First-principles data

(112̄0) zinc silicon nitride surface (R3m, No. 160), 7.6 Å film by DFT (PBEsol) => ionization potential (IP) 5.6 eV
Se5S (P1) by optB88-vdW => computed max. energy gap near EF 0.819 eV, computed energy gap between occupied and unoccupied states 0.819 eV
digallium pentatelluride (I4/m, No. 87) by LDA+SOC => computed VBM–CBM gap 0.6 eV; vs experimental value: Ga2Te5 (I4/m): smallest direct gap = 1.36 eV (film, optical absorption corrected for scattering)
Sn₂SeO₃ (R3̄m, No. 166), P incorporated on the Se sublattice, 1 in 4 by hybrid DFT (HSE06) (remark: doubtful) => computed max. energy gap near EF 1.131 eV
Fe₂PAsSe₆ (Cm, No. 8), isolated sheet, 1 layer by optB88-vdW (remark: doubtful) => electron affinity (EA) 5.2 eV
RhO2 (P42/mnm), Sb substituting for Rh, 1 in 8 by optB86b-vdW => DOS within ~0.4 eV of EF 0.503 states/eV per atom
antiperovskite Sr₃PbO (Pm3̄m, No. 221) by DFT (r2SCAN) => ΔHf -1.7 eV per atom
YHf2Zr (Pmm2), neutral Hf vacancy (next to 6 Hf, 2 Y and 4 Zr), 32-atom cell by DFT (r2SCAN) => DOS within ~0.4 eV of EF 1.017 states/eV per atom
Ru₂Co₃Si₅ (P4/mmm, No. 123), Ni incorporated on the Co sublattice (14-fold site), 1 in 12 by r²SCAN+rVV10 (remark: doubtful: it includes the strain energy of another functional's geometry) => ΔE_sub 0.1 eV
HgMg3S2Se2 (P3m1), (11-20) surface, 4.1 Å film by r²SCAN+D3(BJ) (remark: doubtful: it includes the strain energy of another functional's geometry) => surface formation energy 0.4 J/m2
(001) rutile-type silica surface, 6.7 Å film by DFT (PBE) => electron affinity (EA) 4.4 eV; vs experimental value: SiO2 (phase not stated): electron affinity = 0.9 eV
(001) pyrite-type osmium disulfide surface, 8.4 Å film by DFT (PBEsol) => surface formation energy 1.6 J/m2
disilicon dinitride oxide, (010) surface slab, about 8 Å thick, with P for the outermost N by r²SCAN+D3(BJ) => computed VBM–CBM gap 1.9 eV
NbMoSe₄ (P6̄m2, No. 187), Sb incorporated on the Se sublattice (next to 3 Mo), 25% Sb by optB88-vdW => DOS within ~0.4 eV of EF 0.805 states/eV per atom
(010) Al₄PAs₂Sb surface (Cm, No. 8), 10.2 Å film by DFT (PBEsol) => mean NN distance 2.425 Å, film thickness (nucleus to nucleus) 9.096 Å, shortest interatomic distance d_min 2.323 Å
HfTaC₂ (R3̄m, No. 166), neutral antisite Ta on the Hf sublattice, 28-atom cell by DFT (LDA) => DOS within ~0.4 eV of EF 0.271 states/eV per atom
Al₆P₂As₃Sb (Cm, No. 8) by GFN1-xTB (tight binding) => atomic volume 22 Å³ per atom
TiSnSe₄ (C2/m, No. 12) by DFT (LDA) => ΔHf -0.7 eV per atom
zirconium carbosulfide MAX phase, neutral S monovacancy, 32-atom cell by DFT (r2SCAN) => average outward displacement of the defect's nearest neighbors 0.006 Å, largest displacement of a host atom 0.027 Å
ordered Al₀.₅Ga₀.₅Cl₃ (C2, No. 5), isolated sheet, 2 layers by PBE0@PBE => ionization potential (IP) 9.3 eV
Pd4Te3SeS4 (P1) by DFT (PBEsol) => density 6.333 g cm⁻³, mean NN distance 2.358 Å, cell parameter a 5.715 Å, length of lattice vector b 5.883 Å, length of lattice vector c 8.161 Å, Se–neighbour distance averaged over the 3 closest atoms 2.403 Å
Lu₂TaNbO₈ (P2, No. 3), Br incorporated on the O sublattice (site 1 of 4), 1 in 16 by r²SCAN+rVV10 (remark: doubtful: it includes the strain energy of another functional's geometry) => ΔE_sub 6.5 eV
(100) ZrTi₂N₃ surface (C2/m, No. 12), 13.0 Å film by DFT (PBEsol) => work function 2.5 eV
(100) KNa₂AsO₄ surface (I4̄2m, No. 121), 11.5 Å film by DFT (LDA) => electron affinity (EA) 3.1 eV